| Crystal | Symmetry | Case | Functional | Result | measured |
|---|---|---|---|---|---|
| MgZr2O5 | Cmcm | -0.75% (001) biaxial strain | PBEsol | unit-cell parameter a 3.935 angstrom; lattice constant b 10.28 angstrom; c-axis length 10.48 angstrom; mass per unit volume 4.492 g/cm^3; avg. NN distance r_NN 2.016 angstrom; shortest Mg–X distance (X in the first shell) 2.003 angstrom | - |
| Ba2CaCr2O7 | Cmcm | - | PBE+U | unit-cell parameter a 20.77 angstrom; lattice constant b 5.579 angstrom; c-axis length 5.583 angstrom | - |
| Sb2RuAlO6 | C2/m | pressure: 6 GPa | PBEsol | unit-cell parameter a 5.688 angstrom; lattice constant b 5.259 angstrom; c-axis length 7.504 angstrom; mass per unit volume 6.931 g/cm^3; avg. NN distance r_NN 1.924 angstrom; shortest Al–X distance (X in the first shell) 1.812 angstrom | - |
| rhodochrosite (manganese(II) carbonate) | - | - | r2SCAN | unit-cell parameter a 4.774 angstrom; c-axis length 15.52 angstrom; mass per unit volume 3.739 g/cm^3; avg. NN distance r_NN 1.470 angstrom | a = 4.768, c = 15.635 Å (rhodochrosite, single crystal, X-ray diffraction), density = 3.7 g/cm³ (rhodochrosite, at STP) |
| InBi | P4/nmm | - | PBE+D3(BJ) | unit-cell parameter a 4.911 angstrom; c-axis length 4.888 angstrom; mass per unit volume 9.122 g/cm^3; avg. NN distance r_NN 3.134 angstrom | a = 5 Å (tetragonal PbO (B10) type, X-ray diffraction) |
| erniggliite (Tl2As2SnS6) | - | uniaxial strain ε = +0.5% along [0001] | PBE | unit-cell parameter a 6.762 angstrom; c-axis length 7.531 angstrom; mass per unit volume 4.842 g/cm^3; avg. NN distance r_NN 2.480 angstrom; shortest Tl–X distance (X in the first shell) 3.214 angstrom; longest Tl bond length in the first coordination shell 3.604 angstrom | unstrained Tl2As2SnS6 (P-3): a = 6.706 Å (single crystal, 293 K, single-crystal X-ray diffraction); unstrained Tl2As2SnS6 (erniggliite, P-3): density = 5.24 g/cm³ (X-ray density) |
| Al4C2Ge | R3m | at 3 GPa | PBE | unit-cell parameter a 3.202 angstrom; c-axis length 33.50 angstrom; mass per unit volume 3.426 g/cm^3; avg. NN distance r_NN 2.118 angstrom; shortest C–X distance (X in the first shell) 1.877 angstrom; longest C bond length in the first coordination shell 2.120 angstrom | - |
| Mg2SiO4 | Fd-3m | - | PBE | unit-cell parameter a 8.142 angstrom; mass per unit volume 3.463 g/cm^3; avg. NN distance r_NN 1.796 angstrom | a = 8.065 Å (powder X-ray diffraction), density = 3.56 g/cm³ (ringwoodite, calculated (X-ray) density, Mg end-member) |
| SnGe | I-4m2 | uniaxial strain ε = +3.6% along [110] | PBE | unit-cell parameter a 5.613 angstrom; c-axis length 3.066 angstrom; mass per unit volume 6.584 g/cm^3; avg. NN distance r_NN 2.909 angstrom; shortest Sn–X distance (X in the first shell) 2.909 angstrom; longest Sn bond length in the first coordination shell 3.066 angstrom | - |
| RbGd2CuSe4 | Cmcm | - | PBE+U | unit-cell parameter a 4.185 angstrom; lattice constant b 14.47 angstrom; c-axis length 14.54 angstrom | a = 4.157, b = 14.227, c = 14.409 Å (diffraction, on the paper's own axes) |
| Zn5SSe2Te2 | R3m | - | PBE | unit-cell parameter a 4.149 angstrom; c-axis length 50.75 angstrom; mass per unit volume 5.084 g/cm^3; avg. NN distance r_NN 2.483 angstrom; shortest Te–X distance (X in the first shell) 2.603 angstrom; longest Te bond length in the first coordination shell 2.667 angstrom | - |
| cubic perovskite lead metastannate | - | - | PBE | unit-cell parameter a 4.130 angstrom | - |
| GeSb2Se4 | I-4m2 | pressure: 6 GPa | PBEsol | unit-cell parameter a 5.503 angstrom; c-axis length 10.77 angstrom; mass per unit volume 6.436 g/cm^3; avg. NN distance r_NN 2.702 angstrom; shortest Sb–X distance (X in the first shell) 2.751 angstrom; longest Sb bond length in the first coordination shell 2.843 angstrom | - |
| SiGe7 | Amm2 | uniaxial strain ε = +2% along [010] | PBE | unit-cell parameter a 4.051 angstrom; lattice constant b 8.271 angstrom; c-axis length 11.36 angstrom; mass per unit volume 4.682 g/cm^3; avg. NN distance r_NN 2.477 angstrom; shortest Ge–X distance (X in the first shell) 2.462 angstrom | - |
| ScRh6C2Se2 | Pm | - | PBEsol | unit-cell parameter a 7.132 angstrom; lattice constant b 3.199 angstrom; c-axis length 7.176 angstrom; mass per unit volume 9.117 g/cm^3; avg. NN distance r_NN 2.126 angstrom; interaxial angle β in the conventional cell 110.1 degrees | - |
| Ag5Pb2O6 | P-31m | -1% biaxial strain in the (11-20) plane | PBE | unit-cell parameter a 6.030 angstrom; c-axis length 6.437 angstrom; mass per unit volume 8.503 g/cm^3; avg. NN distance r_NN 2.174 angstrom; shortest Pb–X distance (X in the first shell) 2.274 angstrom; longest Pb bond length in the first coordination shell 2.284 angstrom | unstrained Ag5Pb2O6 (P-31m): a = 5.941, c = 6.435 Å (diffraction) |
| Mg2GeSiO6 | R3 | - | PBEsol | unit-cell parameter a 4.860 angstrom; c-axis length 13.64 angstrom; mass per unit volume 4.381 g/cm^3; avg. NN distance r_NN 1.853 angstrom; shortest Si–X distance (X in the first shell) 1.777 angstrom; longest Si bond length in the first coordination shell 1.846 angstrom | - |
| CsCl-type RuSi | Pm-3m | - | PBEsol | unit-cell parameter a 2.911 angstrom; mass per unit volume 8.698 g/cm^3; avg. NN distance r_NN 2.521 angstrom | a = 2.909 Å (CsCl type), density = 8.5 g/cm³ (β, B2) |
| VNbCN | R3m | - | PBE | unit-cell parameter a 3.059 angstrom; c-axis length 14.91 angstrom; mass per unit volume 7.004 g/cm^3; avg. NN distance r_NN 2.118 angstrom | - |
| NbPSe | Immm | uniaxial strain ε = +3% along [010] | PBEsol | unit-cell parameter a 3.403 angstrom; lattice constant b 4.950 angstrom; c-axis length 12.30 angstrom; mass per unit volume 6.505 g/cm^3; avg. NN distance r_NN 2.559 angstrom; shortest P–X distance (X in the first shell) 2.385 angstrom | NbPSe (Immm): a = 3.462, b = 4.821, c = 12.33 Å (diffraction, on the paper's own axes) |
| Ga2PAs | P3m1 | +0.8% uniaxial strain along [0001] | LDA | unit-cell parameter a 3.871 angstrom; c-axis length 19.35 angstrom; mass per unit volume 4.866 g/cm^3; avg. NN distance r_NN 2.377 angstrom; shortest Ga–X distance (X in the first shell) 2.355 angstrom; longest Ga bond length in the first coordination shell 2.447 angstrom | - |
| SrMgOS | R3m | - | PBEsol | unit-cell parameter a 3.663 angstrom; c-axis length 17.90 angstrom; mass per unit volume 3.833 g/cm^3; avg. NN distance r_NN 2.488 angstrom | - |
| BaV3O6 | R3m | - | PBE+U | unit-cell parameter a 11.68 angstrom; c-axis length 2.914 angstrom | - |
| Ag2Li3F5 | I4/mmm | pressure: 4.5 GPa | PBEsol | unit-cell parameter a 2.877 angstrom; c-axis length 23.70 angstrom; mass per unit volume 5.611 g/cm^3; avg. NN distance r_NN 2.006 angstrom; shortest Ag–X distance (X in the first shell) 2.312 angstrom; longest Ag bond length in the first coordination shell 2.312 angstrom | - |
| ZrTiO4 | I-4m2 | +3% uniaxial strain along [001] | PBE | unit-cell parameter a 3.882 angstrom; c-axis length 10.57 angstrom; mass per unit volume 4.235 g/cm^3; avg. NN distance r_NN 2.005 angstrom; shortest Ti–X distance (X in the first shell) 1.986 angstrom; longest Ti bond length in the first coordination shell 2.015 angstrom | unstrained ZrTiO4 (orthorhombic, Pbcn): density = 5.15 g/cm³ (theoretical density from unit cell) |
| Sc2InAlN4 | P2/m | -2% (010) biaxial strain | PBE | unit-cell parameter a 5.295 angstrom; lattice constant b 3.224 angstrom; c-axis length 5.409 angstrom; mass per unit volume 5.491 g/cm^3; avg. NN distance r_NN 2.151 angstrom; shortest N–X distance (X in the first shell) 2.088 angstrom | - |
| cubic perovskite BiAlO3 | - | pressure: 2 GPa | PBEsol | unit-cell parameter a 3.742 angstrom; mass per unit volume 8.999 g/cm^3; avg. NN distance r_NN 2.026 angstrom; shortest Bi–X distance (X in the first shell) 2.646 angstrom; longest Bi bond length in the first coordination shell 2.646 angstrom; volumetric change -0.949 % | BiAlO3 (perovskite, R3c) at ambient pressure: density = 8.201 g/cm³ (from unit-cell volume) |
| NdGeSi | Imma | -4.5% biaxial strain in the (001) plane | PBE | unit-cell parameter a 3.950 angstrom; lattice constant b 4.091 angstrom; c-axis length 15.58 angstrom; mass per unit volume 6.463 g/cm^3; avg. NN distance r_NN 2.652 angstrom; shortest Si–X distance (X in the first shell) 2.342 angstrom | - |
| GaAlN2 | P3m1 | - | PBE | unit-cell parameter a 3.174 angstrom; c-axis length 15.43 angstrom; mass per unit volume 4.615 g/cm^3; avg. NN distance r_NN 1.925 angstrom; shortest Al–X distance (X in the first shell) 1.909 angstrom; longest Al bond length in the first coordination shell 1.924 angstrom | - |
| Ga2SeS | P-6m2 | - | PBE+D3(BJ) | unit-cell parameter a 3.682 angstrom; c-axis length 15.61 angstrom; mass per unit volume 4.538 g/cm^3; avg. NN distance r_NN 2.407 angstrom; shortest S–X distance (X in the first shell) 2.369 angstrom; longest S bond length in the first coordination shell 2.369 angstrom | - |
| WMoSe4 | - | two-dimensional structure, in-plane uniaxial ε = +1.2%, ⊥ shortest lattice translation | PBEsol | unit-cell parameter a 3.262 angstrom; lattice constant b 5.731 angstrom; avg. NN distance r_NN 2.520 angstrom; thickness between the outermost atoms 3.326 angstrom; shortest W–X distance (X in the first shell) 2.522 angstrom; longest W bond length in the first coordination shell 2.526 angstrom | - |
| molybdenum disulphide (MoS2) | - | two-dimensional structure | PBE | unit-cell parameter a 3.185 angstrom; lattice constant b 5.727 angstrom; avg. NN distance r_NN 2.418 angstrom; thickness between the outermost atoms 3.464 angstrom | - |